| Crystal | Space group | System | Functional | Remark | Result | measured |
|---|---|---|---|---|---|---|
| NaV2O5 | Pmmn | started as Pmn21 | r2SCAN+rVV10 | - | magnetic moment 0.12 μB/atom | - |
| SiTi | Cmmm | - | GGA-PBEsol | - | a-axis length 3.631 angstrom; unit-cell parameter b 4.101 angstrom; cell parameter along the c axis 3.787 angstrom; crystal density 4.474 g/cc; average nearest-neighbor distance 2.623 angstrom; minimum first-shell distance around Si 2.623 angstrom | SiTi (yeite, FeB type, Pnma): density 4.24 g/cm³ (single crystal, calculated from EBSD cell and empirical formula) |
| Al₂Mo | I4/mmm | - | revPBE | - | frequency of the lowest Γ-point optical mode (negative values denote imaginary frequencies) 236.7 cm-1 | - |
| NbO₂ | I4₁/amd | +3% uniaxial deformation along [001] | GGA-PBEsol | - | a-axis length 3.994 angstrom; cell parameter along the c axis 8.974 angstrom; crystal density 5.795 g/cc; average nearest-neighbor distance 1.999 angstrom; minimum first-shell distance around O 1.999 angstrom; longest O–neighbour distance in the first coordination sphere 2.169 angstrom | unstrained NbO2 (I41/a): density 5.9 g/cm³ (single crystal, 293 K) |
| α-OSn | P4/nmm | -3.6% biaxial strain parallel to (001) | PBE+D3(BJ) | - | density of electronic states g(E) within roughly 0.2 eV on either side of the Fermi level 0.077 states/eV per atom; mean in-plane stress σ∥ (positive = tensile) -6.837 GPa | - |
| Re₂TaTi | Pmmm | - | PET-OMAD-S (machine-learned potential) | - | mean atomic volume 15.3 Å³ per atom | - |
| CrMoO₆ | - | 2D sheet | HSEsol | doubtful | E_vac − E_VBM 9.88 eV | - |
| cubic HfO₂ | Fm3̄m | at a pressure of 6 GPa | r²SCAN | - | ε(0) 30.7 | HfO2 (Fm-3m) at ambient pressure: static permittivity 22 (single crystal, 298 K, stabilized with 15% yttria) |
| Al₅CuPt | Cm | fixed NiCuAl₅ cell | LAK | - | density of electronic states g(E) within roughly 0.2 eV on either side of the Fermi level 0.287 states/eV per atom | - |
| AsMnRu | P6̄2m | at a pressure of 3 GPa | GGA-PBE | - | magnetic moment 1.32 μB/atom | AsMnRu (Fe2P type, P-62m) at ambient pressure: saturation moment per atom 1.3 μB |
| CoGeNiSi | P2₁ | +2.4% uniaxial deformation along [010] | GGA-PBE | - | density of electronic states g(E) within roughly 0.2 eV on either side of the Fermi level 0.489 states/eV per atom; strain-induced change in total energy 3.108 meV atom⁻¹; longitudinal stress in uniaxial tension (+) or compression (−) 3.334 GPa | - |
| Ge₅O₆ | P2₁/c | - | MS2 | - | computed band gap Eg 2.26 eV | - |
| TeZn | - | - | GGA-PBE | - | a-axis length 6.180 angstrom; crystal density 5.430 g/cc; average nearest-neighbor distance 2.676 angstrom; shortest Zn nearest-neighbor distance 2.676 angstrom | a = 6.1 Å (300 K), density 5.54 g/cm³ (286 K) |
| Al₂BiMnO₆ | R3 | - | r²SCAN | - | highest spin magnetic moment among all atomic sites 3.940 μ_B | - |
| GeSi₅ | I4̄m2 | - | DFT-LDA | - | mean atomic volume 20.2 Å³ per atom | - |
| AlO₄Ta | P4̄m2 | at a pressure of 6 GPa | RPBE | - | mean atomic volume 9.9 Å³ per atom | AlO4Ta (C2/m) at ambient pressure: volume 11.73 Å³/atom (diffraction) |
| BaHf₂O₆Sr | P4/mmm | -1% uniaxial deformation along [001] | CHGNet 0.3.0+D3(BJ) (machine-learned potential) | - | mean atomic volume 14.2 Å³ per atom | - |
| N₃Nb₂Zr | P6̄2m | fixed TaNb₂N₃ cell | GGA-PBE | - | density of electronic states g(E) within roughly 0.4 eV on either side of the Fermi level 0.322 states/eV per atom | - |
| inverse perovskite Ba₃OPb | Pm3̄m | - | r²SCAN | - | polycrystalline P-wave velocity 3.431 km/s; vt (polycrystal) 2.061 km/s; θD from the mean sound velocity 211.5 K | - |
| h-DyMnO₃ | - | - | PBE+U | - | mean atomic volume 12.9 Å³ per atom | volume 12.64 Å³/atom (diffraction) |
| Pb2CdS3 | P-3m1 | - | GGA-PBE | - | formation energy from the elements -0.53 eV atom⁻¹ | - |
| zabuyelite (CLi₂O₃) | - | +0.8% biaxial strain parallel to (001) | GGA-PBEsol | - | computed direct band gap 5.090 eV | unstrained CLi2O3 (C2/c): optical gap 7.5 eV (roughly, between 7.1 and 7.6 eV by the onset's assumed shape, at 295 K, by reflection electron energy loss spectroscopy) |
| ScTaO4 | P-4m2 | - | GGA-PBEsol | - | mean atomic volume 10.4 Å³ per atom | - |
| ε-NNb | - | initial space group P63/mmc | MACE-MPA-0 (machine-learned potential) | - | mean atomic volume 10.9 Å³ per atom | NNb (Fm-3m): volume 10.50 Å³/atom (diffraction) |